First-principles data

crystal; symmetry; measured; functional; magnetic moment [μB per atom]
TiAl2NbCo8; P3m1; -; DFT-LDA; 0.27
Sr2FeCoO6; P4/mmm; SrFe0.5Co0.5O3 (alloy, Pm-3m): saturation moment per atom = 0.604 μB; DFT (PBEsol); 0.59